DFT results

| Compound | observed | Method | net spin moment [μ_B/atom] |
|---|---|---|---|
| tetragonal diiron boride | net moment = 1.27 μB/atom (at a low temperature, by magnetometry, on a single crystal) | r2SCAN+D3 | 1.5 |